First-principles data

Q: What does DFT-LDA give for lautite (CuAsS)?
A: The atomic volume is 18.4 Å3/atom.
Experimentally, it has a volume of 19.35 Å³/atom (298 K, diffraction).

Task: estimate the r2SCAN meta-GGA result for R8 Si (space group R-3).
Answer: aggregate shear-wave velocity V_S 5.336 km s⁻¹ and Debye temperature derived from elastic moduli 665.6 K
Measurements on Si (cubic, Fd-3m) find a transverse speed of sound of 5.344 km/s (0 K). Measurements on Si (phase not stated) find a Debye temperature of 645 K (low-temperature value).